Simulation summary

Compound; Symmetry; Case; lab value; Functional; Volume [Å³ per atom]
Al2SnS; I-42d, #122; -; -; hybrid DFT (HSE06); 24.7
SiSn; P-3m1, #164; -; -; DFT (r2SCAN); 27.1
Y8ON; C2, #5; -; -; DFT-PBEsol; 27.7
TaOBr3 (tantalum oxytribromide); Aem2, #39; -; -; HSE06+D3; 35.9
In6N4PAs; P3m1, #156; -; -; PET-OMAD-S (machine-learned potential); 18.8
CH3F2NOS; P-1, #2; 0.5 GPa; -; r2SCAN+D3(BJ); 10.6
monoclinic benzene (C6H6); -; -; volume = 8.37 Å³/atom (120 K, diffraction); DFT (LDA); 8.3
Ni3In2Sn3; R-3m, #166; -; -; hybrid DFT (HSE06); 19.1